Computed values

GGA-PBEsol run on orthorhombic SrZnOS (Cmcm) finished: V/N = 17.1 A^3/atom
DFT-LDA run on orthorhombic NbWB2 (Amm2) finished: V/N = 10.6 A^3/atom
MACE-MPA-0 (machine-learned potential) run on Pd8SbI (P-4) finished: V/N = 17.8 A^3/atom
SevenNet-0+D3(BJ) (machine-learned potential) run on orthorhombic tridymite (SiO2) (C2221) finished: V/N = 14.6 A^3/atom; vs expt.: volume = 15.08 Å³/atom (diffraction)